DFT results

* GaRhV6 in Pm-3, #200: DFT-PBEsol V/N 13.2 Å³ per atom
* CrVB2 in C2/m, #12, superlattice with a 2 + 2 repeat: DFT-r2SCAN V/N 8.6 Å³ per atom
* ScCsTe2 in R-3m, #166: PET-OMat-S+D3(BJ) (machine-learned potential) V/N 34.9 Å³ per atom
* RuCoFeCr in I-4m2, #119, superlattice with a 3 + 3 repeat: MACE-MPA-0 (machine-learned potential) V/N 11.8 Å³ per atom
* ordered Fe3Al0.5Ga0.5 in P4/mmm, #123, superlattice with a 1 + 1 repeat: WC V/N 11.6 Å³ per atom
* 3R-InAgO2: SevenNet-l3i5 (machine-learned potential) V/N 15.5 Å³ per atom [measured: volume 14.63 Å³/atom (diffraction)]
* ordered Ti2Al0.5Ga0.5O in P-6m2, #187, superlattice with a 1 + 1 repeat: r2SCAN+D3(BJ) V/N 12.5 Å³ per atom
* BaSr2TeS2 in Cc: DFT-r2SCAN V/N 32.9 Å³ per atom